Calculated properties

At the SevenNet-0 (machine-learned potential) level, ZrRuFeSn in #216 shows an atomic volume of 16.3 Å^3/atom.

At the r²SCAN level, NiCo6Ag in P4/mmm (at 6 GPa) shows an atomic volume of 11.3 Å^3/atom.

At the GGA-PBEsol level, CaP₂S₄ in #87 shows an atomic volume of 22.3 Å^3/atom.

At the LDA level, Ba₂Au₄InSi₃ in #115 shows an atomic volume of 21.3 Å^3/atom.

At the GFN1-xTB (tight binding) level, NbWMoS₆ in #8 (remark: doubtful: it relaxed to a cell whose proportions differ from the given one's by over 8%) shows an atomic volume of 16.7 Å^3/atom.

At the GGA-PBEsol level, elemental bismuth-IV (+4.5% uniaxial strain parallel to [001]) shows an atomic volume of 31.2 Å^3/atom. In experiments on unstrained Bi (R-3m), the volume is 34.99 Å³/atom (4 K, diffraction).

At the r²SCAN level, Pb₄ZnSeTe₄ in #160 shows an atomic volume of 32.6 Å^3/atom.

According to PET-OMat-S (machine-learned potential), Pb₂MgSbP in #36 has an atomic volume of 29.2 Å^3/atom.